First-principles data

When unstrained ZnS (4-layer polytype, P63mc) is measured, the volume is 19.81 Å³/atom (diffraction). Stillinger-Weber (force field) gives 18R-zinc sulfide (-1% uniaxial strain parallel to [0001]) a volume per atom of 20 Å3/atom.
Measurements on CsH2PO4 (P21) find a volume of 14.64 Å³/atom (diffraction). PET-OMat-S (machine-learned potential) predicts that ferroelectric cesium dihydrogen phosphate has a volume per atom of 16 Å3/atom.
DFT-PBEsol gives HfWSi in P3m1, no. 156 a Debye temperature (elastic) of 225.7 K.
SevenNet-0 (machine-learned potential) gives Mn6AuZnN2 in P4/mmm a lowest optical phonon frequency at Γ (imaginary shown as negative) of 65.06 cm^-1.